First-principles data

crystal  symmetry  system  lab value  theory  remark  result
hexagonal MnNiP  P-62m  phosphorus-site sulfur (next to 6 Mn and 3 Ni), site fraction 1/9  -  DFT-PBEsol  -  electronic density of states near the Fermi level (within about 0.4 eV) 0.676 states/eV per atom; DOS spin polarization near EF -42.95 %; M_tot per cell 19.79 Bohr magnetons; maximum site-projected spin moment 2.139 Bohr magnetons
monoclinic Pt2GeSi(010) slab  P21/m  3.7-Å-thick slab  -  DFT (LDA)  -  electronic density of states near the Fermi level (within about 0.2 eV) 0.644 states/eV per atom
tetragonal Sr2CuO4(001) slab  I4/mmm  12.2-Å-thick slab  -  DFT-PBEsol  -  E_surf 0.57 J/m^2
rhombohedral Pd3Bi2S2  R-3m  neutral palladium-site vacancy, 28 atoms per supercell  -  DFT-PBEsol  -  largest displacement of a host atom 0.443 Å
monoclinic BiSb3Te6  Pm  2D sheet, thickness 1 layer  bulk BiSb3Te6 (alloy, R-3m): band gap = 0.17 eV (FTIR absorption edge)  DFT-HSE06  -  theoretical bandgap 1.13 eV
rhombohedral PtCu4  R-3m  -  -  MACE-MPA-0 (machine-learned potential)  -  VRH shear modulus G 59.93 GPa; modulus of elasticity (Hill average) 159.5 GPa; C11 270.9 GPa; C12 121.0 GPa; C13 95.78 GPa; C33 249.3 GPa
Ge5SiN8  F-43m  neutral N vacancy (next to 3 Ge and 1 Si), 28-atom cell, from the pure elements  -  MACE-MPA-0 (machine-learned potential)  -  formation energy 3.03 eV
bcc Ta(110) slab  -  13.9-Å-thick slab  -  DFT-PBEsol  -  average distance from each atom to its closest neighbor 2.789 Å; slab thickness between the outermost nuclei 11.40 Å; min. internuclear distance 2.763 Å
half-Heusler ZrNiSn  F-43m  nickel-site copper, doped with 25% copper  -  rSCAN  doubtful  M_tot per cell 0.231 Bohr magnetons; maximum site-projected spin moment 0.022 Bohr magnetons
trigonal Rb3AgCr2O8  P-3m1  -  -  PBE+U  doubtful  CBM effective mass 5.63 m0
rocksalt KF(001) slab  -  21.2-Å-thick slab  -  PBE+D3  -  conduction band minimum below the vacuum level 0.74 eV
Cd2Zn3S4Te  R3m  -  -  revPBE+D3  -  theoretical bandgap 0.00 eV
Sr3CdFe2O6  C2/m  -  -  DFT-PBE  -  ΔHf -1.89 eV per atom
monoclinic InScAl2O6(001) slab  P21/c  5.1-Å-thick slab  -  PBEsol0  -  conduction band minimum below the vacuum level 3.58 eV
tetragonal LaOI  P4/nmm  -  a = 4.144, c = 9.126 Å (PbFCl type)  PBE+D3(BJ)  -  a 4.144 Å; cell parameter along the c axis 8.992 Å; D_calc 6.061 g/cm^3; average distance from each atom to its closest neighbor 2.751 Å; mean interlayer distance 8.992 Å
orthorhombic TaW(100) slab  Cmmm  4.8-Å-thick slab  -  DFT-r2SCAN  -  electronic density of states near the Fermi level (within about 0.2 eV) 1.048 states/eV per atom
orthorhombic TiMoSi4  F222  -  -  DFT-PBE  -  a 4.692 Å; b-axis lattice constant 8.286 Å; cell parameter along the c axis 8.562 Å; D_calc 5.112 g/cm^3; average distance from each atom to its closest neighbor 2.517 Å; min. internuclear distance 2.495 Å
Ge3Si3P4As2  -  arsenic-site sulfur (next to 2 Ge and 1 Si) in a sheet, site fraction 1/6  -  DFT-PBEsol  doubtful  ΔE_sub 0.25 eV
wurtzite MgO(11-20) slab  P63mc  9.9-Å-thick slab  -  DFT-PBEsol  -  average distance from each atom to its closest neighbor 1.939 Å; slab thickness between the outermost nuclei 8.218 Å; min. internuclear distance 1.903 Å
FeOCl-type TiNBr  -  2D sheet, 2 layers thick  -  DFT (LDA)  -  ionization potential (IP) 6.46 eV
rhombohedral V3Bi2  R-3m  -  -  optB86b-vdW  doubtful: it includes the strain energy of another functional's geometry  ΔHf 0.14 eV per atom
monoclinic BiSbSeTe2  Pm  2D sheet, thickness 1 layer  -  r2SCAN+D3(BJ)  doubtful  conduction band minimum below the vacuum level 4.38 eV
B1 LiF(110) slab  -  4.3-Å-thick slab  LiF (Fm-3m): ionisation energy = 12 eV (approximate value, top of F 2p valence band)  DFT-r2SCAN  -  ionization potential (IP) 7.24 eV
rhombohedral ZnGePAs(11-20) slab  R3m  4.0-Å-thick slab  -  DFT-PBE  -  conduction band minimum below the vacuum level 4.35 eV
4H-Ge  -  substitutional indium atom (site 1 of 2), doped with 3.12% indium  -  DFT-PBEsol  -  theoretical HOMO-LUMO energy gap ΔEHL 0.000 eV
SnSi2N4  P21/m  (010) surface, 4.6 Å film  -  PBEsol+D3(BJ)  -  conduction band minimum below the vacuum level 5.61 eV
monoclinic Cu2NCl(100) slab  C2  4.7-Å-thick slab  -  DFT-PBEsol  -  ionization potential (IP) 6.36 eV
PbBr2  Cmce  sheet, 2 layers  -  HSE06@PBE  -  conduction band minimum below the vacuum level 4.00 eV
Cu  -  (001)-oriented film, approximately 11 Å thick, with Ir on the outermost Cu sites  -  DFT-PBE  -  average distance from each atom to its closest neighbor 2.572 Å; thickness t measured between outermost atomic centres 9.406 Å; nearest-neighbour separation between a substitutional atom and the host film 2.684 Å
CoRhAl2  P4/mmm  (110) surface, 10.4 Å film  -  optB88-vdW  doubtful  work function 4.84 eV
Si4C  R3m  (11-20) surface, 3.5 Å film  -  DFT (LDA)  -  conduction band minimum below the vacuum level 4.53 eV
tetragonal HfZrGeSiO8  I-4  -  -  DFT-PBEsol  -  elastic Debye temperature θD 584.0 K